compound, space group, system, method, remark, result, expt.
wurtzite Si0.5Ge0.5, P63mc, "P atom occupying a Ge lattice site, 1/24 substitution", DFT-PBEsol, doubtful, ΔE_sub 0.25 eV, -
CoCu, P-6m2, "(11-20) surface, 3.7 Å film", DFT-PBE, -, workfunction 4.48 eV, -
LiNbO3-type ZnSnO3, R3c, "(11-20) surface, 5.4 Å film", DFT (LDA), -, electron affinity χ 5.77 eV, -
KS2Sb(0 0 1) surface, C2/c, 14.6 Å slab, PBE0@PBE, -, computed min. direct gap 2.768 eV, "bulk KS2Sb (C2/c): band gap 1.67 eV (polycrystal, 300 K, database entry flagged as not calculated)"
Ge2NiRu(1 0 0) surface, Pmn21, 4.7 Å slab, DFT (LDA), -, workfunction 4.93 eV, -
ordered Cd0.5Hg0.5S(11-20) surface, P3m1, 8.3 Å slab, PW91, -, electron affinity χ 4.52 eV, -
FeB-type HfSi, Pnma, "(100) surface, 13.6 Å film", DFT (LDA), "doubtful: the k-mesh, or the interpolation on it, may be too coarse", density of states within about 0.2 eV of the Fermi energy 0.443 states/eV per atom, -
ordered WS1.5Se0.5, C2/m, "atomically thin sheet, 2L", PBE0@PBE, -, computed min. direct gap 2.761 eV, -